DFT results

rhombohedral ordered ZnSn0.5Si0.5O3 [No. 146]
functional: rigid-ion Morse (force field)
volume: 10 Å^3/atom

InGa2Sb3 [Cm], Cm order with 50% unlike pairs
functional: SevenNet-0 (machine-learned potential)
relative energy taking the Cm atomic ordering with 44% unlike-species pairs as zero: -2.026 meV per atom

orthorhombic PbSnS3 [No. 62]
functional: PET-OMat-S (machine-learned potential)
formation enthalpy: -0.5 eV atom⁻¹

monoclinic MnPt2CoB2 [No. 8]
functional: PET-OMat-S (machine-learned potential)
isotropic shear modulus μ (Hill approximation): 43.78 GPa
Hill-averaged Young's modulus: 120.1 GPa
polycrystalline Poisson's ratio ν (Hill average): 0.372
isotropic aggregate VP: 4.035 km/s
aggregate shear-wave velocity VS: 1.823 km/s
Debye temperature ΘD from the average sound velocity: 274.8 K

orthorhombic lanthanum lutetium oxide, ε_[010] = -3%, uniaxial
functional: PBE+D3
computed minimum direct band gap: 4.535 eV
observed: unstrained LaLuO3 (perovskite, Pnma): optical gap 5.6 eV

hexagonal AuCd [No. 187]
functional: revPBE
volume: 20 Å^3/atom
observed: AuCd (Pm-3m): volume 18.30 Å³/atom (diffraction)

orthorhombic Zr3NbTi4Si8 [No. 25]
functional: revPBE
remark: doubtful: it includes the strain energy of another functional's geometry
formation enthalpy: -0.5 eV atom⁻¹

rhombohedral ordered CdIn0.5Ga1.5O4 [No. 166], -1.2% (0001) biaxial strain
functional: DFT-PBEsol
strain-induced change in total energy: 3.147 meV per atom
half-trace of the in-plane stress tensor (compression negative): -3.268 GPa